DFT results

Calculations on trigonal AlAs4BGa2 [P3m1] with r²SCAN yield an atomic volume of 20.5 Å^3/atom.
With r2SCAN+D3(BJ), we obtain for monoclinic niobium selenide NbSe2 [C2/m] an atomic volume of 21.8 Å^3/atom. As measured, NbSe2 (P-6m2) has a volume of 22.24 Å³/atom (diffraction).
Calculations on hexagonal potassium calcium yttrium fluoride KCaYF6 [P-6] with r²SCAN yield an atomic volume of 13.2 Å^3/atom.
Calculations on rhombohedral zirconium nickel silicide ZrNiSi4 [R-3m] with GGA-PBEsol yield an atomic volume of 15.4 Å^3/atom.
Calculations on hexagonal Co-Pt-Ni compound Co4PtNi [P6/mmm] (at 3 GPa) with r²SCAN yield an atomic volume of 11.6 Å^3/atom.
Calculations on cubic Co-V compound CoV [Pm-3m] with HSE yield an atomic volume of 12.3 Å^3/atom.
With AM05, we obtain for monoclinic BrCaClH4O2 [Cm] an atomic volume of 17.8 Å^3/atom.
Calculations on TiNbCu3Al [Amm2] with HSE yield an atomic volume of 14.2 Å^3/atom.
With GGA-PBEsol, we obtain for D019 Fe3Sn [P63/mmc] an atomic volume of 13.2 Å^3/atom. Measurements on Fe3Sn (P63/mmc) find a volume of 13.98 Å³/atom (diffraction).
With r²SCAN, we obtain for tetragonal barium indium oxide Ba3In2O6 [I4/mmm] an atomic volume of 17.4 Å^3/atom. In the lab, it shows a volume of 17.29 Å³/atom (diffraction).
Calculations on tetragonal Al-Ni compound Al5Ni [P4/mmm] with EAM (force field) yield an atomic volume of 15.8 Å^3/atom.
Calculations on tetragonal cadmium tin selenide Cd4SnSe5 [I4/mmm] with LDA yield an atomic volume of 22.6 Å^3/atom.
Calculations on tetragonal BCu2GaS4 [I-4] with GGA-PBEsol yield an atomic volume of 15.9 Å^3/atom.
Calculations on Cu2InAlSe4 [I-4] with r²SCAN yield an atomic volume of 23.0 Å^3/atom.
With GGA-PBEsol, we obtain for ZnSiO3 [R32] an atomic volume of 8.9 Å^3/atom. As measured, ZnSiO3 (C2/c) has a volume of 11.05 Å³/atom (diffraction).
With r2SCAN+rVV10, we obtain for rhombohedral CN5Nb6 [R32] an atomic volume of 10.9 Å^3/atom.